Simulation summary

Q: What does G0W0 from r2SCAN give for Zn5In2Te8 [I-4m2] (start: r²SCAN, carriers: electrons)?
A: The minimum eigenvalue of the G0W0 electron effective mass tensor is 0.19 m0, the largest principal electron effective mass (G₀W₀) is 0.20 m0, the assured electron DOS mass m<sub>de</sub> from one-shot GW is 0.21 m0, the electron Fermi-surface complexity factor from one-shot GW is 1.2 and the assured Fermi surface complexity factor for electrons from G0W0 is 1.2.

In experiments on WMnO4 (P2/c), the volume is 11.53 Å³/atom (diffraction).
Task: estimate the r2SCAN+rVV10 result for hübnerite (WMnO4).
Answer: volume per atom 11 Å³/atom

Q: What does the study of adsorption in HSE06+D4 (starting from r2SCAN's structures) give for the (001) surface of W<sub>2</sub>B [No. 140]?
A: The adsorption energy ΔE_O calculated with HSE06+D4 is -2.01 eV.

Q: What does DFT-HSE06 give for La<sub>7</sub>Cu<sub>16</sub>CoO<sub>32</sub> [No. 1]?
A: The theoretical bandgap energy is 1.7 eV.

Task: estimate the DFT-r2SCAN result for the (21-31) surface of YbMo<sub>6</sub>S<sub>8</sub> [No. 148] (remark: perhaps lowered by a distortion).
Answer: specific surface energy 0.6 J/m^2

Q: What does PET-MAD, on structures that it relaxed and DFT didn't give for the (001) surface of stannite Cu<sub>2</sub>HgSnSe<sub>4</sub> (remark: on (001), next to Cu and Se)?
A: The E<sub>a</sub>(H<sub>2</sub>(g) dissociative adsorption, MLIP//MLIP) is 1.54 eV, the energy of the H<sub>2</sub> dissociation transition state, optimised and evaluated with a machine-learned interatomic potential is 1.54 eV and the MLIP energy of adjacent coadsorbed H<sub>2</sub> fragments (MLIP-relaxed structures) is 1.44 eV.

Task: estimate the DFT-r2SCAN result for ZnCoFe<sub>4</sub>O<sub>8</sub> [No. 216].
Answer: bulk modulus K 182 GPa

Task: estimate the DFT-r2SCAN result for CuAl8 [I4/mmm].
Answer: net magnetic moment μ 0.0 μ_B/atom

Q: What does r2SCAN+rVV10, without spin-orbit coupling, over all directions give for Cu<sub>2</sub>HgSiS<sub>4</sub> [No. 31]?
A: The conduction-band effective mass is 0.23 m0.

Task: estimate the DFT-r2SCAN result for the (100) surface of YMoN3 [Pna21].
Answer: E<sub>vac</sub> − E<sub>VBM</sub> 6.0 eV

Task: estimate the r2SCAN+rVV10 result for CsBa<sub>3</sub>Ga<sub>5</sub>Se<sub>10</sub>Cl<sub>2</sub> [No. 1].
Answer: E<sub>f</sub> -1.5 eV per atom

Task: estimate the DD-RSH-CAM with spin-orbit coupling result for Mg<sub>3</sub>Mo<sub>2</sub>O<sub>9</sub> [No. 11].
Answer: theoretical DD-RSH-CAM E<sub>g</sub>(min. direct) − E<sub>g</sub>(fundamental) 0.03 eV

Task: estimate the DD-RSH-CAM with spin-orbit coupling result for CsAlO<sub>2</sub> [No. 227].
Answer: theoretical bandgap energy 8.2 eV

Q: What does r2SCAN+rVV10 give for MnSi<sub>2</sub>Se<sub>4</sub> [No. 166]?
A: The net magnetic moment μ is 0.0 μ_B/atom.

Q: What does DFT-r2SCAN give for Ni2Si3 [P63/mmc]?
A: The theoretical density is 5.23 g/cc, the formation energy with respect to competing phases is 14 meV per atom, the cohesive energy E<sub>c</sub> is 5.04 eV per atom and the DOS(E<sub>F</sub>) is 0.27 per eV per atom.

Task: estimate the DFT-HSE06 result for AlSiCN [No. 31].
Answer: volume per atom 10 Å³/atom

Task: estimate the the study of a defect in DD-RSH-CAM (with r2SCAN's lattice and size correction) result for interstitial Ni in 4H-SiC [P63mc].
Answer: DD-RSH-CAM donor ionization energy 1.65 eV

Q: What does r2SCAN+D4 give for La<sub>2</sub>TeI<sub>2</sub> [No. 166] (orbitals: I La Te)?
A: The depth of the highest occupied state below the vacuum level in an isolated layer is 3.75 eV, the work function difference ΔΦ between the two faces of a free-standing layer is 0.00 eV, the theoretical E<sub>g</sub>(monolayer) − E<sub>g</sub>(bulk) is 0.00 eV, the 2D magnetization M<sub>2D</sub> of a freestanding layer is 0 μB per nm² and the E<sub>exf</sub> is 9.58 meV Å⁻².

Q: What does r2SCAN+rVV10 give for BiSnO<sub>2</sub>Br [No. 63]?
A: The modulus of rigidity is 30 GPa and the elastic modulus (E) is 77 GPa.

Task: estimate the DFT-r2SCAN result for Ti<sub>6</sub>O<sub>2</sub>N<sub>3</sub> [No. 12].
Answer: net magnetic moment μ 0.0 μ_B/atom

Q: What does r2SCAN+rVV10 give for the (0001) surface of InSbSi2Te6 [P312]?
A: The E<sub>vac</sub> − E<sub>VBM</sub> is 5.2 eV.

Q: What does r2SCAN+rVV10 give for NaMgP [No. 129]?
A: The net magnetic moment μ is 0.0 μ_B/atom.

Task: estimate the DFT-r2SCAN result for Sn<sub>3</sub>Te<sub>4</sub> [No. 166] (elements: metals).
Answer: minimum anti-site pair energy 1.14 eV

Task: estimate the r2SCAN+rVV10 result for orthorhombic SiAs<sub>2</sub>.
Answer: modulus of rigidity 18 GPa and elastic modulus (E) 43 GPa